Calculated properties

Calculations on SnSi2 in Imm2, no. 44 with DFT (PBEsol) yield a calculated smallest direct gap of 0.572 eV.

With PBEsol+D3(BJ), we obtain for CdMgCl4 in C2/m a calculated smallest direct gap of 4.052 eV.

With HSE06@PBE, we obtain for a two-dimensional (2D) nanosheet of SnGeBi4Te8 in Cm, no. 8 (1 layer) (remark: doubtful) an ionization energy of 5.23 eV.

Calculations on lead substituting for aluminum (site 3 of 4) in kyanite (Al2SiO5) (1 in 8) with DFT-LDA (remark: doubtful) yield a M_tot per cell of 0.487 μB and a max. atomic spin moment m_s of 0.133 μB.

With MACE-MPA-0 (machine-learned potential), we obtain for a neutral vacant copper site in L11 NiCu (32-atom cell, Cu-rich) an E_f of 1.26 eV.

Calculations on the (010) surface of SnGe in Imm2 (6.6 Å film, hydrogen-capped) with DFT (PBEsol) yield an ionization energy of 4.48 eV.

With HSEsol, we obtain for niobium substituting for hafnium in HfGeO4 in I41/a, no. 88 (1 in 4) a calculated widest gap in the density of states around E_F of 2.707 eV, a calculated ε(lowest unoccupied) − ε(highest occupied) of 2.482 eV, a M_tot per cell of 1 μB and a max. atomic spin moment m_s of 0.875 μB.

Calculations on HfZr3O8 in P1, no. 1 with MACE-MPA-0+D3(BJ) (machine-learned potential) yield a v_t (polycrystal) of 3.769 km s⁻¹ and a θ_D from the mean sound velocity of 555.2 K.

Calculations on HfZrCN in P4/mmm, no. 123 with DFT (PBEsol) yield an a of 3.244 angstrom and a unit cell dimension c of 4.578 angstrom.

With WC, we obtain for the LiCoF4 (010) surface in P21/c, no. 14 (7.2 Å film) (remark: not the ground state) a max. atomic spin moment m_s of 2.986 μB.

Calculations on a sheet of 4H-SnS2 in P63mc (1 layer) with DFT-LDA yield a calculated smallest direct gap of 1.791 eV. In the lab, bulk SnS2 (CdI2 type, P-3m1) shows a smallest direct gap of 2.88 eV (single crystal, forbidden direct transitions, optical absorption).

With MS2, we obtain for the (010) surface of Ga3AlP2As2 in Cm (4.0 Å film) an ionization energy of 5.75 eV.

With r2SCAN+rVV10, we obtain for CrFeO3 in R-3, no. 148 a calculated widest gap in the density of states around E_F of 0.901 eV and a calculated ε(lowest unoccupied) − ε(highest occupied) of 0.901 eV. As measured, CrFeO3 (alloy, R-3c) has a band gap of 1.67 eV (diffuse reflectance at room temperature).

With DFT (PBEsol), we obtain for Sn9Pb3O16 in C222, no. 21 a VRH shear modulus G of 14.28 GPa, a Young's modulus (Voigt–Reuss–Hill average) of 39.15 GPa, an ω_max(Γ) of the simulation cell of 571.7 1/cm, an excess enthalpy over a mechanical mixture of P42/mbc Pb3O4 and P42/mbc Sn3O4 of 164.7 meV atom⁻¹, a VRH Poisson's ratio of 0.371 and a v_L (polycrystal) of 3.240 km s⁻¹.

Calculations on TiO2(B) in C2/m, no. 12 with SevenNet-0 (machine-learned potential) yield a mean atomic volume of 12.2 Å3/atom. Experiment gives TiO2 (P42/mnm) a volume of 10.41 Å³/atom (diffraction).

Calculations on NaAlSSe in R3m, no. 160 with PET-OMAD-S (machine-learned potential) yield a formation enthalpy of -1.10 eV per atom.

With MACE-MPA-0 (machine-learned potential), we obtain for indium substituting for tin in rock-salt SnTe in Fm-3m, no. 225 (1 in 16) a substitution energy of 0.00 eV.

Calculations on Cd3ZnTe4 in Amm2, no. 38 with HSE06@PBE yield a calculated widest gap in the density of states around E_F of 1.361 eV and a calculated ε(lowest unoccupied) − ε(highest occupied) of 1.361 eV.

Calculations on the SiSn (100) surface in Imm2, no. 44 (8.4 Å film, hydrogen-capped) with DFT (PBEsol) yield a calculated VBM–CBM gap of 1.03 eV.

With optB88-vdW, we obtain for the RuPt (100) surface in Pmn21, no. 31 (8.2 Å film) (remark: doubtful: it includes the strain energy of another functional's geometry) a specific surface energy of 2.70 J/m^2.

Calculations on a two-dimensional (2D) nanosheet of Bi3SbSe4Te2 with DFT (PBE) yield a mean nearest-neighbour (NN) spacing of 2.911 angstrom, a thickness between the outermost atoms of 7.293 angstrom, an a of 4.237 angstrom, a lattice constant b of 7.343 angstrom, a mean bond length at the Bi site for 6-fold coordination of 3.074 angstrom and a mean bond length at the Sb site for 6-fold coordination of 3.013 angstrom.

Calculations on the In4AlP5 (100) surface in I-4, no. 82 (13.9 Å film) with PET-OMAD-S (machine-learned potential) yield a specific surface energy of 0.98 J/m^2.

Calculations on SnSi3 in P3m1, no. 156 with LAK (remark: doubtful: it includes the strain energy of another functional's geometry) yield a formation enthalpy of 0.20 eV per atom.

Calculations on the cubic NiO (001) surface (8.4 Å film) with vdW-DF-cx (remark: not the ground state; doubtful) yield a spin polarisation in the vicinity of the Fermi level of -11.02 %.